First-principles data

1. In2GaNAs2 (space group Imm2): revPBE mean atomic volume 23.4 A^3/atom
2. AlSc2N3 (space group I4/mmm): PET-MAD-S 1.6 (machine-learned potential) shear modulus (VRH average) 175.3 GPa, modulus of elasticity (Hill average) 407.5 GPa, elastic stiffness c11 444.5 GPa, elastic stiffness c12 42.40 GPa, elastic stiffness c13 109.9 GPa, elastic stiffness c33 398.4 GPa
3. NbW2MoSe8 (space group Imm2), +2.25% biaxial strain in the (010) plane: GFN1-xTB (tight binding) mean atomic volume 19.4 A^3/atom
4. pyrite-type palladium diselenide, (111)-plane biaxial strain: -1.5%: GGA-PBE mean atomic volume 20.3 A^3/atom [experimental value: unstrained PdSe2 (Pbca): volume 21.20 Å³/atom (diffraction)]
5. VZn3 (space group Pm-3m): SevenNet-0 (machine-learned potential) shear modulus (VRH average) 38.57 GPa, modulus of elasticity (Hill average) 104.5 GPa, elastic stiffness c11 148.7 GPa, elastic stiffness c12 104.8 GPa, elastic stiffness c44 56.22 GPa, polycrystalline Poisson's ratio ν (Hill average) 0.354
6. TaSiCSn (space group Pmm2), P = 10 GPa: PET-MAD-S 1.6 (machine-learned potential) mean atomic volume 15.7 A^3/atom
7. zinc silicate (space group I-42d), (001)-plane biaxial strain: -1.5%: GGA-PBE mean atomic volume 11.7 A^3/atom [experimental value: unstrained Zn2SiO4 (R-3): volume 12.52 Å³/atom (diffraction)]
8. CdZn3S4 (space group P3m1), (0001)-plane biaxial strain: +1%: GGA-PBEsol strain perpendicular to the (0001) plane -0.680 %
9. Sr3PBi (space group P-6m2): PBE+D3(BJ) enthalpy of formation -0.74 eV atom⁻¹
10. Ba2ZrHfO6 (space group Fm-3m): GGA-PBE total energy with respect to the P4/mmm structure -0.71 meV per atom
11. TiTaNb5Ru7 (space group Amm2), uniaxial strain ε = -1% along [100]: GGA-PBE mean atomic volume 15.8 A^3/atom
12. L12 VPt3, in the FePt3 lattice: LDA magnetic moment per atom 0.32 μB per atom [experimental value: unstrained VPt3 (Pm-3m): saturation moment per atom 0.025 μB (4.2 K, high-field magnetization to 150 kOe)]